Computed values

When Al2Ga2P3As [Pm] (uniaxially strained by +1.6% along [100], zero transverse strain) is calculated with r2SCAN+D4, the hole effective mass (harmonic mean over directions) is 0.319 m₀.
When Ta2O5 [I4/mmm] is calculated with PBEsol, the volume per atom is 18.5 Å^3/atom. Experiment gives Ta2O5 (Pmmm) a volume of 12.73 Å³/atom (diffraction).
We ran r2SCAN on InGa2AlO6 [R3] (+0.5% [1-100] uniaxial strain) and found that its calculated bandgap is 3.35 eV.
When NaCo2BiO4 [P4/nmm] is calculated with PBE+U, the volume per atom is 15.0 Å^3/atom.
When TiPt2Se6 [P-3m1] is calculated with PBEsol, the density of electronic states g(E) within roughly 0.2 eV on either side of the Fermi level is 0.281 states/eV per atom.
We ran mBJ on SnPbSi2O8 [Imm2] and found that its hole effective mass (harmonic mean over directions) is 1.837 m₀.
We ran GFN1-xTB (tight binding) on Sn2GeSi5 [Cm] and found that its volume per atom is 24.3 Å^3/atom.
When Nb8C3N5 [Pmmm] is calculated with PET-MAD-S 1.6 (machine-learned potential), the min. optical phonon freq. at Γ (imag. as negative) is -82.71 cm-1.